Calculated properties

## Cu₁₁Co (C2/m)
DFT (PBEsol) results
average volume per atom: 11 Å3/atom

## Ag2ZrSe3 (Cmc21)
MACE-MPA-0 (machine-learned potential) results
average volume per atom: 28 Å3/atom

## cubic TaKO₃, (110) in-plane biaxial strain of +0.5%
r2SCAN meta-GGA results
average volume per atom: 13 Å3/atom
observed: unstrained TaKO3 (Pm-3m): volume = 12.69 Å³/atom (298 K, diffraction)

## Sn₂NbSe₂S₄ (C2/m), (001) in-plane biaxial strain of +1.5%
HSE06+D3(BJ) results
average volume per atom: 22 Å3/atom

## SnS (P4/nmm), initial structure: P4/nmm
rev-vdW-DF2 results
average volume per atom: 25 Å3/atom
observed: SnS (Pnma): volume = 24.19 Å³/atom (diffraction)

## CoUP₂ (P4/nmm), uniaxial strain ε = +1% along [001]
PET-OMat-S (machine-learned potential) results
average volume per atom: 16 Å3/atom

## Nb₅Sb (Cmmm)
PET-MAD-S 1.6 (machine-learned potential) results
average volume per atom: 19 Å3/atom

## NbMoTi2O8 (C222), -3% biaxial strain in the (001) plane
DFT (PBEsol) results
average volume per atom: 12 Å3/atom

## InBiAs₂ (R3m)
rev-vdW-DF2 results
average volume per atom: 25 Å3/atom

## Ba2SnTe3 (C2/c), +1.5% biaxial strain in the (001) plane
DFT (PBEsol) results
average volume per atom: 40 Å3/atom

## B2 RhAl (Pm-3m), +1% biaxial strain in the (110) plane
PET-MAD-S 1.6 (machine-learned potential) results
average volume per atom: 13 Å3/atom

## C₃H₆CrN₂O₆ (P2₁/m)
rVV10 results
average volume per atom: 10 Å3/atom